First-principles data

According to DFT-PBEsol, the (11-20) face of CdHgS4Zn2 in P3m1, No. 156 (5.9 Å thin film) has an average nearest-neighbour interatomic distance of 2.320 Å, a geometric slab thickness excluding atomic radii of 4.427 Å and a minimum nearest-neighbour distance of 2.236 Å.
According to DFT-PBEsol, vanadium at the tungsten position (site 1 of 2) in C3W2Zr2 in R3m, No. 160 (site fraction 1/8) has a DOS near EF (about ±0.4 eV) of 0.392 states/eV per atom.
At the DFT-PBE level, the neutral point defect Vac_{Se} (site 1 of 2) in Pt3S2Se4 in C2/m, No. 12 (27-site supercell) shows a DOS near EF (about ±0.4 eV) of 0.296 states/eV per atom.
At the DFT (LDA) level, an isolated sheet of HfO3TeZr in Pmm2, No. 25 (1L) (remark: doubtful) shows an ionization potential (IP) of 5.2 eV.
At the DFT-PBE level, the (110) face of cubic cadmium telluride (9.3 Å thin film) shows a surface energy of 0.2 J/m².
According to DFT-r2SCAN, the (100) face of CoNiRuSi6 in Imm2, No. 44 (7.6 Å thin film) has a DOS near EF (about ±0.2 eV) of 0.455 states/eV per atom.
At the DFT-PBEsol level, Ge5Si in Cm (under +1% of biaxial strain in the (001) plane) shows a unit cell dimension a of 6.894 Å, a b lattice parameter of 12.09 Å and a length of lattice vector c of 4.036 Å.
At the HSE06@PBE level, ordered AlAs0.75Sb0.25 in Pmm2, No. 25 shows a computed largest spacing between adjacent energy levels near the Fermi level of 1.497 eV and a computed highest occupied to lowest unoccupied eigenvalue gap of 1.497 eV.
At the DFT-r2SCAN level, the (010) face of Ga6TiW in C2/m, No. 12 (3.8 Å thin film) shows a WF of 4.1 eV.
When CdGeAs2 (I-42d) is measured, the band gap is 0.53 eV. At the DFT-PBE level, chalcopyrite cadmium germanium arsenide shows a computed energy gap of 0.0 eV.
According to DFT-PBEsol, the (100) face of ordered Zr0.5Ti0.5Si in Pmn2_1, No. 31 (7.4 Å thin film) has a DOS near EF (about ±0.2 eV) of 0.594 states/eV per atom.
In the lab, Fe3Ge (Pm-3m) shows an ordered moment of 2.2 μB (for Fe, magnetization and Mossbauer spectroscopy). According to DFT-PBE, Fe3Ge in Pm-3m has a DOS near EF (about ±0.2 eV) of 0.706 states/eV per atom, an average Fermi velocity of 2.522 10⁵ m/s, a degree of spin polarisation around EF of -61.23 % and a max. atomic spin moment ms of 2.148 μ_B.
At the DFT-PBE level, Pb substituting for Ga (site 3 of 3) in Mg2ScGa3O8 in Cm (1 in 6) shows a unit cell dimension a of 17.31 Å, a b lattice parameter of 3.404 Å, a length of lattice vector c of 5.772 Å, a mean dopant–neighbour distance over the 5 closest atoms of 2.217 Å and a volume change per atom of 6.596 %.
At the optB86b-vdW level, Cr2N5Ti3 in C2/m, No. 12 (remark: doubtful: the k-mesh, or the interpolation on it, may be too coarse) shows a DOS near EF (about ±0.4 eV) of 0.427 states/eV per atom.
According to DFT-PBEsol, a (110)-oriented film of Fe3Ni2 (≈8-Å-thick layer, film plane {321} in the underlying cubic frame, outermost Fe exchanged for Mn) has a total magnetic moment per atom of 2.1 μB per atom.
According to PBE+rVV10L, NbSe2Te2W in P-6m2, No. 187 (remark: doubtful) has a DOS near EF (about ±0.4 eV) of 0.496 states/eV per atom.